Simulation summary

r²SCAN predicts that Sr6Cu2AuBi3 (Immm, #71) (cell parameters taken from Ca6Cu2AuBi3) has a lowest zone-centre optic mode frequency (negative when imaginary) of 35.14 cm-1.

MACE-MPA-0 (machine-learned potential) gives Ge3Se2Te (P21/m, #11) (remark: doubtful: the cell's symmetry or starting geometry may have kept it from a lower structure) a lowest zone-centre optic mode frequency (negative when imaginary) of -55.49 cm-1.

GGA-PBEsol gives In6GaSb7 (R3m, #160) (remark: metallic, and in good metals electrons carry most of the heat; the lattice part leaves out scattering by electrons, so may be too high) a lowest zone-centre optic mode frequency (negative when imaginary) of 20.06 cm-1, an orientation-averaged phonon thermal conductivity at 300 K of 8.738 W m-1 K-1, a phonon thermal conductivity κ_ph in the plane normal to c at 300 K of 9.043 W m-1 K-1, a κ_ph ∥ c at 300 K of 8.130 W m-1 K-1 and a directionally averaged lattice thermal conductivity at 300 K without isotope scattering of 8.783 W m-1 K-1.

rVV10 predicts that β-AuSe (C2/m) (+1% uniaxial strain along [001]) has a lowest zone-centre optic mode frequency (negative when imaginary) of 52.95 cm-1.

HSE gives ScIrRhGa (F-43m, #216) (cell parameters taken from ScIrCoGa) a lowest zone-centre optic mode frequency (negative when imaginary) of 190.5 cm-1.

PET-OMat-S (machine-learned potential) predicts that ordered Sn0.25Si0.75 (Pmmn, #59) (-0.75% equibiaxial strain in (010)) has a lowest zone-centre optic mode frequency (negative when imaginary) of 73.21 cm-1.

GGA-PBEsol gives TlCdRhBr6 (P312, #149) (cell parameters taken from TlCdRhCl6) a lowest zone-centre optic mode frequency (negative when imaginary) of -41.46 cm-1.

In experiments on unstrained MgWO4 (P2/c), the refractive index is 2.167 (at 1064 nm, greatest principal value, prisms). GGA-PBEsol predicts that wolframite-type MgWO4 (P2/c, #13) (strained +1.12% in shear between [100] and [010]) has a lowest zone-centre optic mode frequency (negative when imaginary) of 97.22 cm-1, a mean electronic dielectric constant ε_∞ of 4.415 and a mean long-wavelength refractive index of 2.101.

HSE gives L21 YPd2Sn (remark: doubtful: differences from other cells or methods may come from unequal k-meshes, smearings or other settings) a lowest zone-centre optic mode frequency (negative when imaginary) of 55.91 cm-1.

HSE gives ZrNbSi2As2 (P4mm) a lowest zone-centre optic mode frequency (negative when imaginary) of 103.9 cm-1.

MACE-MPA-0 (machine-learned potential) gives rutile TiO2 a lowest zone-centre optic mode frequency (negative when imaginary) of -111.8 cm-1.

HSE gives CuAuAgIn (I-4m2, #119) a lowest zone-centre optic mode frequency (negative when imaginary) of 90.69 cm-1.

DFT-LDA predicts that FeS (P4/nmm) (+2% uniaxial strain along [100], other dimensions held) has a lowest zone-centre optic mode frequency (negative when imaginary) of 261.0 cm-1.

GGA-PBEsol predicts that ordered Zn0.25Hg0.75Te (R3m, #160) has a lowest zone-centre optic mode frequency (negative when imaginary) of 19.14 cm-1 and a phonon thermal conductivity κ_ph in the plane normal to c at 300 K of 1.643 W m-1 K-1.

SevenNet-l3i5 (machine-learned potential) predicts that YSeF (P4/nmm, #129) has a lowest zone-centre optic mode frequency (negative when imaginary) of -107.3 cm-1.

r²SCAN predicts that ScKTe2 (P-3m1, #164) has a lowest zone-centre optic mode frequency (negative when imaginary) of 89.40 cm-1, an orientation-averaged phonon thermal conductivity at 300 K of 3.432 W m-1 K-1, a phonon thermal conductivity κ_ph in the plane normal to c at 300 K of 4.008 W m-1 K-1, a κ_ph ∥ c at 300 K of 2.280 W m-1 K-1 and a directionally averaged lattice thermal conductivity at 300 K without isotope scattering of 3.508 W m-1 K-1.

GGA-PBEsol gives CsRbAu2Te2Se4 (C2) a lowest zone-centre optic mode frequency (negative when imaginary) of 20.00 cm-1.

GGA-PBEsol gives Fe2Zn2Ge (P-3m1, #164) a lowest zone-centre optic mode frequency (negative when imaginary) of 51.90 cm-1.

HSE predicts that ordered Mo0.25W0.75 (Immm, #71) (+1% equibiaxial strain in (010)) has a lowest zone-centre optic mode frequency (negative when imaginary) of 123.0 cm-1.

r²SCAN gives TiSi (P63/mmc, #194) a lowest zone-centre optic mode frequency (negative when imaginary) of 178.3 cm-1.

SG4 gives InGaAsSb (Pmm2, #25) (under uniaxial strain of -4.5% in the [100] direction) a lowest zone-centre optic mode frequency (negative when imaginary) of 23.15 cm-1.

r²SCAN predicts that Ga7PAs5Sb (R3m, #160) has a lowest zone-centre optic mode frequency (negative when imaginary) of 34.00 cm-1, an orientation-averaged phonon thermal conductivity at 300 K of 24.55 W m-1 K-1, a phonon thermal conductivity κ_ph in the plane normal to c at 300 K of 28.02 W m-1 K-1, a κ_ph ∥ c at 300 K of 17.59 W m-1 K-1 and a directionally averaged lattice thermal conductivity at 300 K without isotope scattering of 25.05 W m-1 K-1.

GGA-PBEsol predicts that NbPt (Pmma, #51) (under uniaxial strain of -1.6% in the [001] direction) has a lowest zone-centre optic mode frequency (negative when imaginary) of 84.43 cm-1.

HSE gives MnP-type PdSi (uniaxial strain ∥ [001]: -3.6%, transverse dimensions constant) a lowest zone-centre optic mode frequency (negative when imaginary) of 99.10 cm-1.

PET-OMat-S (machine-learned potential) gives In6P3AsSb2 (P3m1, #156) (under uniaxial strain of -1.5% in the [1-100] direction) a lowest zone-centre optic mode frequency (negative when imaginary) of 24.80 cm-1.

PBEsol0 gives BaLaCuSe3 (Cmcm, #63) (cell parameters taken from BaYCuSe3) a lowest zone-centre optic mode frequency (negative when imaginary) of 43.88 cm-1.

SG4 gives Ba2NI (R-3m, #166) a lowest zone-centre optic mode frequency (negative when imaginary) of 47.91 cm-1.

r²SCAN+D4 predicts that SrZnO2 (R-3m, #166) has a lowest zone-centre optic mode frequency (negative when imaginary) of 118.8 cm-1, a mean electronic dielectric constant ε_∞ of 3.202, a mean long-wavelength refractive index of 1.789 and a birefringence (n_e − n_o) of 0.142.

PET-OMat-S (machine-learned potential) predicts that CsScSeTe (R3m, #160) has a lowest zone-centre optic mode frequency (negative when imaginary) of 53.25 cm-1.

r²SCAN gives Fr6H2BrCl3 (Cm) (+3% biaxial strain in the (100) plane) a lowest zone-centre optic mode frequency (negative when imaginary) of 21.08 cm-1, a mean electronic dielectric constant ε_∞ of 2.592 and a mean long-wavelength refractive index of 1.610.

DFT-LDA predicts that L12 NbRh3 (-3% equibiaxial strain in (111)) has a lowest zone-centre optic mode frequency (negative when imaginary) of 152.6 cm-1.

GGA-PBEsol gives InGaZnO4 (R3m, #160) a lowest zone-centre optic mode frequency (negative when imaginary) of 87.82 cm-1.